* hexagonal Ni2AsSb (P-6m2, No. 187): GGA-PBE volume per atom 16.1 A^3/atom
* orthorhombic Li2NiCuO4 (Imma, No. 74): SevenNet-0 (machine-learned potential) volume per atom 9.0 A^3/atom
* Co (Im-3m): optB86b-vdW volume per atom 10.7 A^3/atom; vs lab value: Co (Fm-3m): volume 11.13 Å³/atom (diffraction)
* AlBN2 (C2/m): rVV10 volume per atom 11.4 A^3/atom
* LiGdO2 (I41/amd): SevenNet-0+D3(BJ) (machine-learned potential) (remark: doubtful: it relaxed to a cell whose proportions differ from the given one's by over 8%) volume per atom 12.9 A^3/atom
* orthorhombic MgCoO2 (Pmn2_1, No. 31): GGA-PBE volume per atom 12.2 A^3/atom
* monoclinic SiBr4 (P2_1/c, No. 14), -1.5% uniaxial strain along [001]: DFT-LDA volume per atom 29.8 A^3/atom; vs lab value: unstrained SiBr4 (P21/c): volume 33.91 Å³/atom (147 K, diffraction)
* hexagonal Sn (P6_3/mmc, No. 194): GFN1-xTB (tight binding) volume per atom 34.5 A^3/atom; vs lab value: Sn (I41/amd): volume 27.05 Å³/atom (diffraction)
* Ti3W3Ir2 (Pmm2): r²SCAN volume per atom 15.5 A^3/atom
* tetragonal Cs2PbGeI6 (P4/mmm, No. 123): PET-OMAD-S (machine-learned potential) volume per atom 44.5 A^3/atom
* monoclinic La4PdNiO8 (C2/m, No. 12), at 4.5 GPa: PET-OMat-S (machine-learned potential) (remark: not the ground state) volume per atom 14.3 A^3/atom
* orthorhombic Ti2MoVSi4 (Pmm2, No. 25), +3% biaxial strain in the (010) plane: PET-OMAD-S (machine-learned potential) volume per atom 14.5 A^3/atom